Calculated properties

compound  space group  case  experiment  theory  remark  result
Co<sub>4</sub>Ag  Immm  -  -  PBEsol+DMFT  -  largest persistent d-electron local moment in the paramagnet 1.058 Bohr magnetons; largest instantaneous d-electron local moment 1.687 Bohr magnetons; ratio of the quasiparticle effective mass to the band mass 2.799
Bi4TeSe5  Cm  -  -  HSE06+D3(BJ)  -  calculated band gap E<sub>g</sub> 0.45 eV
Lu2TaNbO8  P2  -  -  DFT-r2SCAN  -  orientationally averaged electronic relative permittivity ε<sub>r</sub>,∞ 4.553; isotropically averaged refractive index n(λ → ∞) 2.134
FeC<sub>2</sub>N<sub>2</sub>S<sub>2</sub>  C2/m  uniaxially strained by +1.5% along [100], zero transverse strain  -  BEEF-vdW  not the ground state  magnetic moment 0.57 μ_B/atom
1T-HfSe<sub>2</sub>  -  at a pressure of 1 GPa  HfSe2 (1T, P-3m1) at ambient pressure: smallest direct gap = 2.02 eV (reflectivity)  rev-vdW-DF2  -  calculated E<sub>g</sub> (direct) 1.311 eV
Fe<sub>2</sub>CoIr<sub>6</sub>  P-31m  biaxial ε<sub>∥</sub> = +1.5%, (0001) plane  -  WC  -  DOS near E<sub>F</sub> (about ±0.2 eV) 1.041 states/eV per atom; near-E<sub>F</sub> spin polarization -10.58 %; maximum local spin moment 2.517 Bohr magnetons
3R-NbS<sub>2</sub>  -  +2.25% [11-20]/[1-100] shear strain  unstrained NbS2 (P63/mmc): band gap = 0 eV (a metal, no gap)  optB88-vdW  -  calculated band gap E<sub>g</sub> 0.00 eV
Sn<sub>3</sub>TeSe<sub>5</sub>  R3  keeping the Pt<sub>3</sub>TeSe<sub>5</sub> lattice  -  rVV10  -  lowest optical phonon frequency at Γ (imaginary shown as negative) 65.49 1/cm
MgZn<sub>3</sub>S<sub>3</sub>Se  Cm  -  -  vdW-DF-C09  -  E<sub>form</sub> -1.05 eV/atom
Zn<sub>2</sub>AlBiO<sub>6</sub>  R3  -  -  DFT-PBEsol  -  E<sub>form</sub> -1.62 eV/atom
Sc<sub>4</sub>Ga<sub>3</sub>N<sub>7</sub>  R-3m  keeping the Sc<sub>4</sub>In<sub>3</sub>N<sub>7</sub> lattice  -  vdW-DF2  -  calculated band gap E<sub>g</sub> 0.37 eV
Sc<sub>2</sub>PbTiO<sub>6</sub>  R3  biaxial ε<sub>∥</sub> = +3.6%, (0001) plane  -  AM05  -  orientationally averaged electronic relative permittivity ε<sub>r</sub>,∞ 6.196; isotropically averaged refractive index n(λ → ∞) 2.489; Δn (n<sub>e</sub> − n<sub>o</sub>) -0.139
Sc<sub>2</sub>SeS  R-3m  -  -  DFT-PBEsol  without LO-TO splitting  highest-frequency Γ mode without LO–TO splitting 355 1/cm
CsPH2  Imm2  -  -  DFT-HSE06  -  E<sub>form</sub> -0.34 eV/atom
HgZn4Te4S  I-4  -  -  DFT-r2SCAN  -  volume 27.6 Å^3/atom
HfTiN<sub>2</sub>O  I4mm  -  -  PET-OMAD-S (machine-learned potential)  -  volume 15.4 Å^3/atom